* Hf2Zr2Al3 in P6/mmm: DFT-PBEsol average volume per atom 19 Å^3/atom
* Ba2V3O9 in P2_1, +1% (001) biaxial strain: r2SCAN+rVV10 average volume per atom 15 Å^3/atom; vs experimental value: unstrained Ba2V3O9 (P21): volume = 14.70 Å³/atom (diffraction)
* BiSbS2Te in P2/m: optB86b-vdW average volume per atom 28 Å^3/atom
* HgO2 in Pa-3: DFT-r2SCAN average volume per atom 14 Å^3/atom; vs experimental value: HgO2 (Pbca): volume = 14.62 Å³/atom (diffraction)
* Zr3PtCu2Al3 in P-62m: DFT-HSE06 average volume per atom 17 Å^3/atom
* Y3Fe2Zn in P4/mmm: DFT-PBEsol average volume per atom 20 Å^3/atom
* ErOF in P4/nmm: DFT-PBEsol average volume per atom 11 Å^3/atom
* Nb2W2VC5 in P3m1: DFT-PBEsol average volume per atom 10 Å^3/atom